First-principles data

1. PbMgAs2 in P3m1, no. 156: PET-OMAD-S (machine-learned potential) bulk elastic modulus 39 GPa
2. Li4AsH in I41/a: PET-MAD-S 1.6 (machine-learned potential) bulk elastic modulus 27 GPa
3. Zr in Fm-3m: PBE bulk elastic modulus 90 GPa [observed: Zr (P63/mmc): bulk modulus 91 GPa (polycrystal, crystal bar)]
4. SnAl3Pd4 in R3, no. 146: PET-MAD-S 1.6 (machine-learned potential) bulk elastic modulus 139 GPa
5. rutile GeO2 in P42/mnm, no. 136: rigid-ion Morse (force field) bulk elastic modulus 282 GPa [observed: bulk modulus 257.6 GPa (rutile structure, 298 K, adiabatic)]
6. CuMg5O6 in C2/m, no. 12: SevenNet-0 (machine-learned potential) bulk elastic modulus 154 GPa
7. Rb in Im-3m: PBEsol bulk elastic modulus 3 GPa [observed: bulk modulus 2.5 GPa (bcc)]
8. NiPdPt2Si4 in Pm, no. 6: MACE-MPA-0 (machine-learned potential) bulk elastic modulus 163 GPa
9. TiHfN2 in Pmmn, no. 59: MACE-MPA-0 (machine-learned potential) bulk elastic modulus 274 GPa
10. Pd in Fm-3m: r2SCAN bulk elastic modulus 188 GPa [observed: bulk modulus 180 GPa (fcc)]
11. fcc Ir in Fm-3m, no. 225: r2SCAN bulk elastic modulus 378 GPa [observed: bulk modulus 365.79 GPa (298 K)]
12. gamma-CuCl, initially cubic ZB: GFN1-xTB (tight binding) bulk elastic modulus 60 GPa [observed: bulk modulus 39.8 GPa (from measured elastic constants)]
13. Hg5Se4Te in I-4m2: Stillinger-Weber (force field) bulk elastic modulus 49 GPa
14. Mg4CdS3Se2 in R3m, no. 160: PBEsol bulk elastic modulus 54 GPa
15. CsCl-type RuSi in Pm-3m, no. 221: SevenNet-l3i5 (machine-learned potential) bulk elastic modulus 278 GPa
16. HfZrCrN3 in P3m1: PET-OMat-S (machine-learned potential) bulk elastic modulus 217 GPa
17. Sn3Ge4Si3 in Cm, no. 8: PET-MAD-S 1.6 (machine-learned potential) bulk elastic modulus 61 GPa
18. Ru3NbTaTi in Pmm2, no. 25: PET-OMAD-S (machine-learned potential) bulk elastic modulus 232 GPa
19. NiCu2Hg in P4/mmm: LDA bulk elastic modulus 178 GPa
20. Au in Fm-3m: revPBE bulk elastic modulus 125 GPa [observed: bulk modulus 167 GPa (fcc, 298 K)]
21. Zn2HfGeO6 in R3: MACE-MPA-0 (machine-learned potential) bulk elastic modulus 165 GPa
22. AlZn2Zr in P4/mmm, no. 123, constrained to the ZrZn2Ga lattice: MACE-MPA-0 (machine-learned potential) bulk elastic modulus 117 GPa
23. Zn5S2Se2Te in Imm2, no. 44: SevenNet-l3i5 (machine-learned potential) bulk elastic modulus 59 GPa
24. AgNb4 in I4/mmm, no. 139: SevenNet-l3i5 (machine-learned potential) (remark: doubtful: it relaxed to a cell whose proportions differ from the given one's by over 8%) bulk elastic modulus 169 GPa
25. SnGe in P63/mmc, no. 194: PBEsol (remark: doubtful: it relaxed to a cell whose proportions differ from the given one's by over 8%) bulk elastic modulus 63 GPa
26. ScNiP in F-43m: PBEsol+U bulk elastic modulus 145 GPa
27. Ge4SeTe3 in C2/m: PET-MAD-S 1.6 (machine-learned potential) bulk elastic modulus 52 GPa
28. Sn3Ge3P8 in R-3m, no. 166: PBE bulk elastic modulus 66 GPa
29. AlScIn2N4 in P3m1, no. 156, constrained to the In2GaAlN4 lattice: PBE bulk elastic modulus 173 GPa
30. SnSrCs2Cl6 in P4/mmm, no. 123: PET-OMAD-S (machine-learned potential) bulk elastic modulus 23 GPa
31. ZrPt2NiSi4 in Pm: PET-OMat-S (machine-learned potential) bulk elastic modulus 142 GPa
32. Sn2CGe in Cm, no. 8: SevenNet-l3i5 (machine-learned potential) bulk elastic modulus 71 GPa